- Nb2CAs MAX phase: r2SCAN intrinsic resistivity at 300 K 18.0 uOhm cm [expt.: resistivity 130 μΩ cm (211 MAX phase, 300 K)]
- vacancy-ordered double perovskite Cs2PtBr6 (Fm-3m), at 300 K: r²SCAN+rVV10 lattice thermal conductivity 0.62 W/m·K, lattice thermal conductivity κ_pure of isotopically pure material 0.62 W/m·K, phonon thermal conductivity for a grain size of 100 nm 0.53 W/m·K, lattice thermal diffusivity α_L 0.51 mm²/s, isochoric volumetric heat capacity 1.22 MJ/(m³ K), C_v-weighted anharmonic phonon linewidth as % of frequency 4.1
- orthorhombic La3AlS6 (Cmc2_1): r²SCAN and r²SCAN+rVV10 highest infrared-active longitudinal optical mode frequency 467 cm⁻¹
- ilmenite cadmium titanate: r2SCAN (remark: without LO-TO splitting) highest phonon wavenumber at q = 0 (without LO–TO splitting) 693 cm⁻¹ [expt.: highest zone-centre phonon 694 cm⁻¹ (powder, Raman spectroscopy)]